Calculated properties

With Boltzmann equation in the hybrid HSE06, we obtain for CoAl5B6O18 (space group P-3, #147) (temperature: 300) a mean lattice thermal conductivity in HSE06 at 300 K of 34.0 W/(m K), a lattice thermal conductivity in its worst direction at 300 K by the Boltzmann equation in HSE06 of 29.98 W/(m K), a ratio of the best direction's lattice thermal conductivity to the worst's at 300 K by the Boltzmann equation in HSE06 of 1.20 and a mean width of the phonons, as a share of their frequency, at 300 K by the Boltzmann equation in HSE06 of 0.56 %.
Calculations on Mo2MgN4H2 (space group P-3m1, #164) with r2SCAN+rVV10 yield a net magnetic moment of 0.00 μB per atom.
Calculations on a CuZr(110) slab (space group P4/nmm, #129) with DFT-r2SCAN yield a surface energy of 1.71 J/m².
Calculations on TaCu3Te2Se2 (space group F-43m, #216) (temperature: 900, bands: hse06, carriers: electrons, doping: 19) with strained cells' stresses (r2SCAN) yield a longitudinal modulus, as AMSET was given it of 69 GPa.
With r2SCAN+U, we obtain for V3Nb3O8 (space group P2/m, #10) a bulk modulus of 170 GPa.
Calculations on MgCdZn2Te4 (space group Cm) (carriers: both) with HSE06 with spin-orbit coupling where it matters, at 300 K yield a density-of-states mass of the electrons in HSE06 of 0.13 mₑ and a density-of-states mass of the holes in HSE06 of 0.53 mₑ.
Calculations on IrMn7O16 (space group Cmmm, #65) with r2SCAN+U yield a formation energy of -1.72 eV per atom.
Calculations on Al8Si15As9 (space group P-4m2) with DFT-r2SCAN yield a share of the positive part of the expansion at 300 K that modes with a negative Grüneisen parameter cancel, by r2SCAN of 31 % and a mean linear thermal expansion at 300 K in the full quasi-harmonic approximation by r2SCAN of 3.6 10⁻⁶/K.
With DFT-HSE06, we obtain for V2SiO4 (space group Fd-3m, #227) (temperature: 300) a share of the heat-carrying phonons' scattering that is by four-phonon collisions at 300 K by the Boltzmann equation in HSE06 of 10.0 % and a free path beyond which half of the heat is carried at 300 K by the Boltzmann equation in HSE06 of 90.4 nm.
With DFT-r2SCAN, we obtain for AgCo4Sc3 (space group Im-3m, #229) a volume of 15.1 Å³ per atom.
Calculations on dibismuth tetroxide (space group C2/c, #15) with DFT-r2SCAN yield a static dielectric constant of 26.2.
Calculations on AlHfB4 (space group P6/mmm, #191) with DFT-r2SCAN yield a volume of 9.2 Å³ per atom.
Calculations on In4O6F (space group P-43m, #215) with r2SCAN+rVV10, from the Fermi surface yield a mean plasma frequency of 2.25 eV.
Calculations on Hf2CN (space group P4/mmm, #123) with the Boltzmann equation for a metal (on r2SCAN's electron-phonon coupling, with PBEsol's spin-orbit correction) yield a mean free path of electrons at 300 K in r2SCAN, with any correction for spin-orbit coupling of 9.5 nm, a phonon-limited resistivity at 300 K of 12.51 μΩ cm, a resistivity at 300 K of a square wire 8 nm wide in r2SCAN, with any correction for spin-orbit coupling of 18.4 μΩ cm, a Drude lifetime of the electrons at 300 K in r2SCAN, with any correction for spin-orbit coupling of 9.1 fs, a ratio of the highest to the lowest resistivity by direction in r2SCAN, with any correction for spin-orbit coupling of 1.18 and a phonon-limited resistivity at 300 K along the best direction in r2SCAN, with any correction for spin-orbit coupling of 11.25 μΩ cm.
With phonons alone in r2SCAN, at 300 K, we obtain for LiCo2Si (space group Fm-3m) (spin-orbit: if heavy) a phonon-limited resistivity at 300 K of 3.63 μΩ cm and a mean free path of electrons at 300 K in r2SCAN, with any correction for spin-orbit coupling of 25.8 nm.
Calculations on IrFe2B (space group I-4, #82) with DFT-r2SCAN yield a density of 11.78 g/cm³, an energy above competing phases of 61 meV/atom, a cohesive energy of 5.83 eV/atom and a states at Fermi level of 0.47 per eV per atom.
With DFT-r2SCAN, we obtain for Nb3YO6 (space group R32, #155) a volume of 12.8 Å³ per atom.
With r2SCAN+rVV10, we obtain for Cd3Ag2SiSe6 (space group Cc, #9) a formation energy of -0.53 eV per atom.
Calculations on CoLaTeO6 (space group P6322, #182) with r2SCAN, at 300 K with vibrations yield a volume at 300 K with vibrations by r2SCAN of 13.00 Å³ per atom.
With Boltzmann equation in r2SCAN, we obtain for Zn2MgAs2 (space group P-3m1, #164) (temperature: 300) a mean lattice thermal conductivity at 300 K by the Boltzmann equation in r2SCAN of 2.53 W/(m K), a lattice thermal conductivity in its worst direction at 300 K by the Boltzmann equation in r2SCAN of 1.84 W/(m K), a ratio of the best direction's lattice thermal conductivity to the worst's at 300 K by the Boltzmann equation in r2SCAN of 1.56, a mean width of the phonons, as a share of their frequency, at 300 K by the Boltzmann equation in r2SCAN of 5.67 % and a share of the lattice thermal conductivity that is tunnelling between modes at 300 K by the Boltzmann equation in r2SCAN of 11.11 %.
Calculations on Cu3GeTa2NbO11 (space group C2/c, #15) (temperature: 300) with Boltzmann equation in the hybrid HSE06 yield a mean lattice thermal conductivity at 300 K by the Boltzmann equation in HSE06 of 2.12 W/(m K), a lattice thermal conductivity in its worst direction at 300 K by the Boltzmann equation in HSE06 of 1.67 W/(m K), a ratio of the best direction's lattice thermal conductivity to the worst's at 300 K by the Boltzmann equation in HSE06 of 1.70, a mean width of the phonons, as a share of their frequency, at 300 K by the Boltzmann equation in HSE06 of 4.60 % and a share of the lattice thermal conductivity that is tunnelling between modes at 300 K by the Boltzmann equation in HSE06 of 33.00 %.
With DFT-r2SCAN, we obtain for CsAl3Si (space group Pnma) a density of 2.73 g/cm³, a cohesive energy of 3.20 eV/atom and a states at Fermi level of 0.019 per eV per atom.
Calculations on cupric selenide (space group F-43m, #216) with DFT-r2SCAN yield a shear modulus of 12 GPa and a Young's modulus of 34 GPa.
Calculations on Na2Sr2N (space group P-3m1) with DFT-r2SCAN yield a bulk modulus of 16 GPa.
Calculations on tetragonal plumbous oxide with PBEsol, with HSE06's band energies yield an acoustic phonons' share of the electrons' resistance, to the nearest 5% of 10 %, a momentum relaxation time of electrons of 33 fs, an electron mobility from full matrix elements, along the best axis of 160 cm²/(V s), a size of the Seebeck coefficient with 10¹⁸ electrons per cm³, by that model of 370 μV/K, an electrons' density-of-states mass on HSE06's bands of 0.59 mₑ and an acoustic phonons' share of the holes' resistance, to the nearest 5% of 15 %.
In experiments on Mg2Si (Fm-3m), the volume is 21.22 Å³/atom (diffraction). Calculations on antifluorite dimagnesium silicide with DFT-r2SCAN yield a volume of 21.1 Å³ per atom.
With strained cells' stresses (r2SCAN+rVV10), we obtain for MgBa3Te2S3 (space group P63/m, #176) (temperature: 600, bands: hse06, carriers: electrons, doping: 19) a longitudinal modulus, as AMSET was given it of 52 GPa.
In experiments on BeAl2O4 (Pnma), the thermal conductivity is 23 W/(m K) (single crystal, undoped). Calculations on beryllium aluminium oxide (space group Fd-3m, #227) (temperature: 300, grain: 20) with DFT-r2SCAN yield a lattice thermal conductivity along c at 300 K by the Boltzmann equation in r2SCAN of 34.95 W/(m K).
With DFT-r2SCAN, we obtain for InRh5Ca3 (space group P-3m1, #164) a shear modulus of 49 GPa and a Young's modulus of 129 GPa.
With HSE06+D3, we obtain for GaSeCl (space group Pnnm, #58) a theoretical band gap of 3.76 eV.
Calculations on PtCuO2 (space group I-4m2, #119) (temperature: 300, grain: 50) with Boltzmann equation in PET-OMat, on a structure that the potential relaxed and DFT didn't yield a share of the heat-carrying phonons' scattering that is by four-phonon collisions at 300 K by the Boltzmann equation in a learned potential of 7.9 %, a free path beyond which half of the heat is carried at 300 K by the Boltzmann equation in a learned potential of 203.4 nm, a lattice thermal conductivity along a at 300 K by the Boltzmann equation in a learned potential of 10.73 W/(m K), a lattice thermal conductivity along b at 300 K by the Boltzmann equation in a learned potential of 10.73 W/(m K), a lattice thermal conductivity along c at 300 K by the Boltzmann equation in a learned potential of 16.53 W/(m K) and a mean lattice thermal conductivity in grains of 50 nm at 300 K by the Boltzmann equation in a learned potential of 4.07 W/(m K).
With DFT-r2SCAN, we obtain for a PtNi4(110) slab (space group I4/m, #87) a work function of 4.35 eV.